Calculated properties

[r2SCAN] CaPtGa3 (Cmcm): volume per atom = 19.0 Å³/atom
[r2SCAN] GdPtGe (Pnma): volume per atom = 19.8 Å³/atom
[r²SCAN+U] Mg14NiFeO16 (Pmmm): volume per atom = 9.3 Å³/atom
[r2SCAN] LaY5Mg4 (P4/mmm): volume per atom = 29.4 Å³/atom
[r²SCAN+rVV10] Rb3PrPm2S6 (C2/m): volume per atom = 28.9 Å³/atom
[r2SCAN] olivine LiCdPO4: volume per atom = 11.6 Å³/atom [experiment: LiCdPO4 (Pna21): volume = 11.54 Å³/atom (diffraction)]
[r2SCAN] Y4PdAl12 (Im-3m): volume per atom = 18.9 Å³/atom
[r2SCAN] ScPd5Ge (P4/mmm): volume per atom = 15.9 Å³/atom
[r²SCAN+rVV10] YZnTe2 (Amm2): volume per atom = 26.0 Å³/atom
[r2SCAN] Y5Co (C2/m): volume per atom = 28.9 Å³/atom
[r²SCAN+rVV10] Cs2HgI (Cmcm): volume per atom = 52.7 Å³/atom
[r2SCAN] LaPd2CuGa2 (Cmmm): volume per atom = 17.8 Å³/atom